Calculated properties

Calculations on HfNbTe6Zr (P3m1) with PBE+D3(BJ) yield a V/N of 27.0 Å^3/atom.

With GGA-PBEsol, we obtain for Ag6AlSb (Pmm2) a ΔHf of -0.03 eV per atom.

With LDA, we obtain for CCrHfN (P4/mmm) a magnetic moment per atom of 0.46 μB/atom.

With HSE06@PBE, we obtain for Cs3ZnBr5 (I4/mcm) (-4.5% biaxial strain in the (001) plane, other dimensions held) a calculated energy gap of 5.05 eV.

With WC, we obtain for cubic perovskite cesium lead fluoride a V/N of 22.7 Å^3/atom. Measurements on it find a volume of 22.12 Å³/atom (diffraction).

Calculations on B2 NiZr with GGA-PBE yield a DOS near EF (about ±0.2 eV) of 1.162 states/eV per atom and a Fermi-surface average of vF of 4.301 10⁵ m/s.

Calculations on thortveitite-type yttrium disilicate (uniaxial strain ε = +1% along [001]) with PET-OMat-S (machine-learned potential) yield a V/N of 13.4 Å^3/atom. Experimentally, unstrained Y2Si2O7 (C2/m) has a volume of 12.92 Å³/atom (280 K, diffraction).

Calculations on Ag3Cu3Sn2 (Pm) (+2% (100) biaxial strain) with GGA-PBE yield an a of 5.054 angstrom, a lattice parameter b of 4.690 angstrom, a c of 5.843 angstrom, a calculated density of 9.014 g/cc, a mean nearest-neighbour distance of 2.795 angstrom and a minimum distance from Sn to its nearest neighbors of 2.790 angstrom.

Calculations on As2S6SnTl2 (P-3) (uniaxial ε_[0001] = +1.5%, ε⊥ = 0) with GGA-PBE yield a mean nearest-neighbour distance of 2.480 angstrom, a minimum distance from Tl to its nearest neighbors of 3.213 angstrom and a maximum first-shell Tl–neighbour separation r_max of 3.663 angstrom.

Calculations on RuCo6 (Cmcm) with PET-OMat-S (machine-learned potential) yield a lowest zone-center optical phonon frequency (negative if imaginary) of -72.36 cm^-1.

Calculations on ordered Si0.125Ge0.875 (Amm2) with GFN1-xTB (tight binding) (remark: without LO-TO splitting) yield a highest-frequency Γ mode without LO–TO splitting of 310 cm^-1.

Calculations on cotunnite (lead chloride) (Pnma) (+4.5% (001) biaxial strain) with GGA-PBE (remark: doubtful) yield an electron band mass of 0.95 m0.

Calculations on Ga2Hg2SSe3 (P3m1) with PBE+D3(BJ) yield a calculated density of 7.044 g/cc, a mean nearest-neighbour distance of 2.547 angstrom, an a of 3.722 angstrom, a c of 15.90 angstrom and a mean Hg-site bond distance (CN = 4) of 2.685 angstrom.

With SevenNet-l3i5 (machine-learned potential), we obtain for AlAs2CuZn (Pmmm) a ΔHf of 0.12 eV per atom.

With SevenNet-0 (machine-learned potential), we obtain for CrPt2CoO4 (C2/m) (remark: doubtful: it relaxed to a cell whose proportions differ from the given one's by over 8%) a compression modulus of 160 GPa.

Calculations on CaH4Rb2 (I4/mmm) (-2% (110) biaxial strain) with PET-MAD-S 1.6 (machine-learned potential) yield a V/N of 20.5 Å^3/atom. As measured, unstrained CaH4Rb2 (I4/mmm) has a volume of 21.57 Å³/atom (diffraction).